PET-MAD-S 1.6 (machine-learned potential) run on Si3C2Ge (Cm), -2.4% biaxial strain in the (001) plane finished: average volume per atom = 13 Å³/atom
DFT (PBEsol) run on MnFe2Pt4Ni5 (Pmm2, no. 25), +3% axial strain in the [100] direction finished: average volume per atom = 13 Å³/atom
SevenNet-0+D3(BJ) (machine-learned potential) run on NaMgAs (P4/nmm, no. 129) finished: average volume per atom = 22 Å³/atom [expt.: volume 23.18 Å³/atom (diffraction)]
DFT (PBEsol) run on KLiNb2Se4 (P-3m1), +3% uniaxial strain along [11-20] finished: average volume per atom = 20 Å³/atom
DFT (PBE) run on KNbSe3 (R3m, no. 160) finished: average volume per atom = 28 Å³/atom
DFT (r2SCAN) run on Sb3N5 (Imm2) finished: average volume per atom = 13 Å³/atom
DFT (LDA) run on Ga3Al2Sb3As2 (R3m, no. 160) finished: average volume per atom = 26 Å³/atom
SevenNet-l3i5 (machine-learned potential) run on Hf2ZrTiO8 (P2, no. 3) finished: average volume per atom = 14 Å³/atom
PET-OMAD-S (machine-learned potential) run on W3Hf5Si6Ge2 (Pmm2, no. 25), -1.2% axial strain in the [010] direction finished: average volume per atom = 17 Å³/atom
DFT (PBEsol) run on Sn3P2 (Pn-3m, no. 224) finished: average volume per atom = 28 Å³/atom
PET-OMat-S (machine-learned potential) run on Hf2Zr2C3N (R-3m, no. 166) finished: average volume per atom = 13 Å³/atom
DFT (PBE) run on HfZrO4 (I41/amd, no. 141) finished: average volume per atom = 11 Å³/atom